[r²SCAN+D4] YbFe2O4 (R-3m): formation energy per atom = -2.3 eV per atom
[HSE06+D3] bismuth zinc oxyborate (Bi2ZnB2O7) (Pba2): formation energy per atom = -1.9 eV per atom
[HSE06+D3] tetrahydroxydiboron (H4B2O4) (P21/c): formation energy per atom = -1.4 eV per atom [observed: H4B2O4 (phase not stated): formation enthalpy -1410 kJ/mol (single crystal, 298.15 K, solution reaction calorimetry)]
[MS2] rhombohedral perovskite cesium germanium chloride: formation energy per atom = -1.4 eV per atom
[BEEF-vdW] Co2MnSn (Fm-3m): formation energy per atom = -0.1 eV per atom [observed: formation enthalpy -62.5 kJ/mol (give or take 0.029, at 298 K, by direct synthesis calorimetry)]
[RPBE] bismuth tantalate (BiTaO4) (Pnna): formation energy per atom = -2.1 eV per atom
[r²SCAN0] trigonal antimony triiodide: formation energy per atom = -0.4 eV per atom [observed: formation enthalpy -23 kcal/mol (BiI3 type, 298 K)]
[GGA-PBEsol] almandine (Fe3Al2Si3O12): formation energy per atom = -2.3 eV per atom [observed: formation enthalpy -1267.2 kcal/mol (almandine)]
[r²SCAN+D4] Fe2VSn (Fm-3m): formation energy per atom = 0.0 eV per atom
[r²SCAN0] rhombohedral silver tantalate (R3c): formation energy per atom = -2.3 eV per atom
[AM05] strontium lithium nitridoaluminate (LiSrAl3N4) (P-1): formation energy per atom = -1.1 eV per atom
[vdW-DF2] Nb5Ge3 (I4/mcm): formation energy per atom = -0.2 eV per atom
[GGA-PBE] CdSiP2 (I-42d): formation energy per atom = -0.2 eV per atom [observed: formation enthalpy -108.8 kJ/mol, or -0.2819 eV/atom]
[r²SCAN0] FeSO4 (Pnma): formation energy per atom = -1.7 eV per atom [observed: FeSO4 (phase not stated): formation enthalpy -928.4 kJ/mol (298 K)]
[vdW-DF-cx] dolomite calcium magnesium carbonate (R-3): formation energy per atom = -2.3 eV per atom [observed: formation enthalpy -2326.3 kJ/mol (298.15 K)]
[GGA-PBEsol] lorandite (TlAsS2): formation energy per atom = -0.2 eV per atom